Computed values

Within PBE0-1/3+SOC, BaRa3F8 (space group Pm-3m, #221) is found to have a mean atomic volume of 21 Å3/atom.

Within PET-OMat-S (machine-learned potential), In2Ga5P3Bi4 (space group R3m, #160) is found to have a mean atomic volume of 30 Å3/atom.

In2Ga2BAs5 (space group I-4m2, #119) was studied in LDA, where its mean atomic volume equals 22 Å3/atom.

Within HSE06, NbCoNiAl (space group F-43m, #216) (remark: doubtful) is found to have a mean atomic volume of 13 Å3/atom.

V5In (space group Cmmm, #65) was studied in r2SCAN+D3(BJ), where its mean atomic volume equals 14 Å3/atom.

Within SCAN, LiTlC (space group F-43m, #216) is found to have a mean atomic volume of 14 Å3/atom.

Experiment gives LuBi2O4Cl (P4/mmm) a volume of 16.18 Å³/atom (diffraction). Within r2SCAN+D3(BJ)-ATM, LuBi2O4Cl (space group P4/mmm, #123) is found to have a mean atomic volume of 16 Å3/atom.

Within r2SCAN+rVV10, Rb3YCl6 (space group R-3, #148) is found to have a mean atomic volume of 34 Å3/atom.

Within BEEF-vdW, Cu2ZnGeTe4 (space group I-4, #82) is found to have a mean atomic volume of 29 Å3/atom.

Within PBEsol, TaSi (space group Pnma) (-1% uniaxial strain along [001]) is found to have a mean atomic volume of 15 Å3/atom.

Within rev-vdW-DF2, SrCaPb2TeS3 (space group Pm) is found to have a mean atomic volume of 29 Å3/atom.

NiAg8 (space group I4/mmm) was studied in HSE03, where its mean atomic volume equals 17 Å3/atom.

TaNb (space group P21/m) was studied in optB86b-vdW, where its mean atomic volume equals 18 Å3/atom.

MgCd2Zn2S5 (space group Imm2, #44) (-1% biaxial strain in the (001) plane) was studied in PBEsol, where its mean atomic volume equals 22 Å3/atom.

Within r2SCAN+D3(BJ), Mg2HgZn2O5 (space group R3m) is found to have a mean atomic volume of 13 Å3/atom.

Within AM05, Hf3TiCN3 (space group Pm-3m, #221) is found to have a mean atomic volume of 11 Å3/atom.